First-principles data

Task: estimate the DFT-PBEsol result for AlGa2AsO7 [Cm] (on the lattice of AlGa2PO7) (remark: without LO-TO splitting).
Answer: maximum zone-center phonon frequency (no LO-TO splitting) 1003 cm⁻¹

Task: estimate the MACE-MPA-0 (machine-learned potential) result for BaGePtSr [R3m, #160].
Answer: elastic tensor component C44 2.84 GPa and νH 0.247

Q: What does PET-OMat-S+D3(BJ) (machine-learned potential) give for K2Li2Te4Ti [C222, #21]?
A: The cell volume per atom is 31 Å3/atom.

Q: What does MACE-MPA-0+D3(BJ) (machine-learned potential) give for In3GaSe4 [R3m] (+1.6% uniaxial strain along [11-20], other dimensions held)?
A: The E(ε) − E(0) is 1.570 meV/atom and the longitudinal stress in uniaxial tension (+) or compression (−) is 1.067 GPa.

Task: estimate the r2SCANh result for stannite-type Cu2HgS4Sn (ε_biax = -1.5% in the (001) plane).
Answer: calculated energy band gap 0.6 eV
Experimentally, unstrained Cu2HgS4Sn (I-42m) has a band gap of 0.83 eV (powder, UV/Vis/NIR diffuse reflectance).

Task: estimate the DFT (r2SCAN) result for PtScZn [Cmcm, #63] (remark: doubtful: two programs disagree under PBEsol).
Answer: b lattice parameter 9.249 Å
Experiment gives PtScZn (Cmcm) a = 4.253, b = 9.184, c = 5.233 Å (single crystal, single-crystal X-ray diffraction, on the paper's own axes).

Task: estimate the PET-OMAD-S (machine-learned potential) result for AsGa5Sb4 [R3m, #160] (remark: metallic, and in good metals electrons carry most of the heat; the lattice part leaves out scattering by electrons, so may be too high).
Answer: min. optical phonon freq. at Γ (imag. as negative) 31.67 cm⁻¹, mean κ_lat (T = 300 K) 16.29 W m-1 K-1, phonon thermal conductivity κph in the plane normal to c at 300 K 17.17 W m-1 K-1 and lattice thermal conductivity (κxx + κyy + κzz)/3 at 300 K with one isotope per element 16.56 W m-1 K-1

Task: estimate the DFT-PBEsol result for Co3Ni [Pmmm, #47].
Answer: bulk elastic modulus 241 GPa

Task: estimate the DFT (r2SCAN) result for MoNb2Ru [P4/mmm, #123] (remark: without LO-TO splitting).
Answer: maximum zone-center phonon frequency (no LO-TO splitting) 251 cm⁻¹

Q: What does OFR2 give for Ag2Pd3Sn2 [R3m, #160]?
A: The mean density of states in a window of roughly ±0.2 eV centred on EF is 0.310 states/eV per atom.

Task: estimate the DFT-PBEsol result for As2Mg [I4122, #98] (external pressure of 2 GPa).
Answer: calculated energy band gap 0.7 eV

Q: What does AM05 give for BCLa4Ni2Zn2 [I4/mmm, #139]?
A: The cell volume per atom is 21 Å3/atom.

Task: estimate the DFT (r2SCAN) result for MnPt5 [Cmmm, #65] (ε_biax = +1% in the (010) plane).
Answer: cell volume per atom 15 Å3/atom

Q: What does DFT-PBEsol give for S7TeZr4 [R3m, #160]?
A: The Voigt–Reuss–Hill shear modulus is 25.35 GPa, the Hill-averaged Young's modulus is 62.76 GPa, the elastic tensor component C11 is 71.03 GPa, the elastic tensor component C12 is 21.72 GPa, the elastic tensor component C13 is 21.96 GPa and the elastic tensor component C33 is 87.33 GPa.

Task: estimate the PET-OMAD-S (machine-learned potential) result for Al4As3P [R3m, #160] (external pressure of 4 GPa).
Answer: cell volume per atom 21 Å3/atom

Q: What does HSE06+D3(BJ) give for PtSe8Ti3 [P-3m1, #164]?
A: The cell volume per atom is 20 Å3/atom.

Q: What does DFT-PBEsol give for MgBeSi2P4 [I-4]?
A: The elastic tensor component C13 is 66.19 GPa, the elastic tensor component C33 is 129.4 GPa, the elastic tensor component C44 is 59.49 GPa, the νH is 0.273, the longitudinal wave velocity of the polycrystalline aggregate is 7.858 km/s and the polycrystalline shear wave velocity is 4.391 km/s.

Task: estimate the hybrid DFT (HSE06) result for La4N2S3 [C2/c, #15] (+1.5% [010] uniaxial strain).
Answer: calculated energy band gap 2.6 eV

Q: What does PBEsol on HSE06 bands + spin-orbit coupling give for BInN2 [P-4m2, #115] (external pressure of 3 GPa)?
A: The direction-averaged μe at 300 K is 696.9 cm²/Vs, the electron mobility perpendicular to the c axis at 300 K is 707.9 cm²/Vs, the electron mobility (∥ c, 300 K) is 674.8 cm²/Vs, the orientation-averaged mobility of holes at 300 K is 86.36 cm²/Vs, the μh,ab (300 K) is 87.73 cm²/Vs and the μh,c (300 K) is 83.63 cm²/Vs.

Q: What does DFT (LDA) give for MgPbS2 [P63mc, #186]?
A: The Debye temperature from elastic constants is 187.6 K.

Q: What does HSE06+D3 give for BrHILu [P63mc, #186]?
A: The D_calc is 6.693 g/cc, the mean nearest-neighbor separation is 2.585 Å, the a-axis lattice constant is 3.828 Å, the unit-cell parameter c is 14.96 Å and the average distance from the Lu site to its 3 nearest neighbors is 2.211 Å.

Q: What does DFT (r2SCAN) give for RbPdH3 [P63/mmc]?
A: The E_f is -0.2 eV per atom.

Task: estimate the DFT (r2SCAN) result for B2Ga3P3Sb2 [R3m, #160] (ε_biax = +0.5% in the (0001) plane) (remark: without LO-TO splitting).
Answer: maximum zone-center phonon frequency (no LO-TO splitting) 676 cm⁻¹

Task: estimate the hybrid DFT (HSE06) result for Al2HfN4Zn [I-42m, #121].
Answer: bulk elastic modulus 182 GPa

Q: What does DFT (r2SCAN) give for GaInSe2 [P21/m, #11] (remark: doubtful)?
A: The average high-frequency dielectric constant is 7.695 and the orientationally averaged refractive index in the long-wavelength limit is 2.774.

Q: What does PET-OMat-S (machine-learned potential) give for CoGeIrMn [F-43m, #216] (remark: without LO-TO splitting)?
A: The maximum zone-center phonon frequency (no LO-TO splitting) is 242 cm⁻¹.

Task: estimate the r2SCAN+SOC result for Bi2PdSn [Cmmm, #65].
Answer: mean density of states in a window of roughly ±0.2 eV centred on EF 0.542 states/eV per atom

Q: What does DFT (r2SCAN) give for Se7Y4Zn [Cm, #8]?
A: The E_f is -1.9 eV per atom.

Task: estimate the PBEsol+SOC result for InScTe3 [P21/m, #11].
Answer: calculated energy band gap 0.3 eV

Task: estimate the hybrid DFT (HSE06) result for AgCuInPd [P4mm, #99].
Answer: calculated energy band gap 0.0 eV

Task: estimate the PET-OMat-S (machine-learned potential) result for CdSe2Sn [P4/mmm, #123] (remark: without LO-TO splitting).
Answer: maximum zone-center phonon frequency (no LO-TO splitting) 106 cm⁻¹

Q: What does DFT-PBEsol give for In2Al5As4Bi3 [R3m] (+1.6% uniaxial strain along [1-100])?
A: The calculated energy band gap is 0.0 eV.